First-principles data

[GGA-PBE] Sn7C3Ge4 (R3m): volume = 24 Å³/atom
[PET-OMat-S (machine-learned potential)] In5NAs4 (R3m): volume = 27 Å³/atom
[GGA-PBE] W4TiCN4 (P3m1): volume = 10 Å³/atom
[GGA-PBEsol] Pb2CdS2Se (P3m1): volume = 24 Å³/atom
[PET-OMat-S+D3(BJ) (machine-learned potential)] BiCuSeO (P4/nmm): volume = 17 Å³/atom
[BLYP] tantalum molybdenum nitride TaMoN2 (P-3m1), +0.8% biaxial strain in the (10-10) plane: volume = 11 Å³/atom
[GFN1-xTB (tight binding)] gallium aluminum nitride Ga5AlN6 (Cm): volume = 13 Å³/atom
[PET-OMat-S (machine-learned potential)] hafnium molybdenum sulfide HfMoS4 (P-4m2): volume = 19 Å³/atom
[DFT-LDA] hcp Nb (P63/mmc): volume = 18 Å³/atom; vs experiment: Nb (Im-3m): volume = 18.07 Å³/atom (diffraction)
[GGA-PBE] hafnium tantalum niobium nitride HfTa2NbN4 (Cmmm), at 6 GPa: volume = 11 Å³/atom
[r²SCAN] lead aluminum zirconium oxide PbAl2ZrO6 (I-42m), at 10 GPa: volume = 10 Å³/atom
[GFN1-xTB (tight binding)] WMoS2Se2 (P3m1): volume = 18 Å³/atom
[MACE-MPA-0 (machine-learned potential)] GaIn2As3 (Cmcm), at 6 GPa: volume = 21 Å³/atom
[PET-OMat-S+D3(BJ) (machine-learned potential)] rutile SnO2 (P42/mnm): volume = 12 Å³/atom; vs experiment: volume = 11.92 Å³/atom (diffraction)
[MACE-MPA-0 (machine-learned potential)] GaAl2BP4 (Cm): volume = 18 Å³/atom
[SevenNet-l3i5 (machine-learned potential)] Hf-Ti-W-Mo compound HfTiW2Mo2 (Imm2), +2% biaxial strain in the (001) plane: volume = 18 Å³/atom
[SevenNet-l3i5 (machine-learned potential)] vanadium chromium oxide V3CrO8 (Immm): volume = 10 Å³/atom
[GGA-PBE] TiSi2-type TiGe2: volume = 16 Å³/atom; vs experiment: volume = 15.97 Å³/atom (diffraction)
[GGA-PBEsol] IrCoAl2 (P4/mmm), +1% uniaxial strain along [110]: volume = 12 Å³/atom
[SevenNet-l3i5 (machine-learned potential)] InAl3As4 (R3m): volume = 25 Å³/atom
[PET-OMAD-S (machine-learned potential)] Pt-Au-Ag-Sn compound Pt4Au3Ag2Sn3 (P-3m1), at 3 GPa: volume = 17 Å³/atom
[GGA-PBE] Al3PAsSb (Imm2): volume = 25 Å³/atom
[DFT-LDA] Si3GeSn2 (Imm2), -1% biaxial strain in the (001) plane: volume = 24 Å³/atom
[PET-OMat-S (machine-learned potential)] hafnium molybdenum nitride HfMoN2 (P-3m1), P-3m1 order with 8% unlike pairs: volume = 11 Å³/atom
[r²SCAN] barium scandium tantalum oxide Ba2ScTaO6 (P4/mmm): volume = 14 Å³/atom
[DFT-LDA] Ga3NPAs (P3m1): volume = 18 Å³/atom
[PET-MAD-S 1.6 (machine-learned potential)] beryllium oxide BeO (F-43m): volume = 7 Å³/atom; vs experiment: BeO (P63mc): volume = 6.90 Å³/atom (diffraction)
[SevenNet-0 (machine-learned potential)] atokite (Pd3Sn): volume = 17 Å³/atom; vs experiment: volume = 15.71 Å³/atom (diffraction)
[GGA-PBEsol] strontium zinc iridium oxide Sr3ZnIrO6 (R-3c): volume = 13 Å³/atom
[GGA-PBEsol] C14 ScFe2 (P63/mmc), +1% biaxial strain in the (0001) plane: volume = 14 Å³/atom; vs experiment: unstrained ScFe2 (Fd-3m): volume = 14.53 Å³/atom (diffraction)
[DFT-LDA] orthorhombic TiNiSi (Pnma), +1% biaxial strain in the (001) plane: volume = 13 Å³/atom; vs experiment: unstrained TiNiSi (Pnma): volume = 13.19 Å³/atom (diffraction)
[r²SCAN] Co-Cu compound CoCu3 (Fm-3m): volume = 12 Å³/atom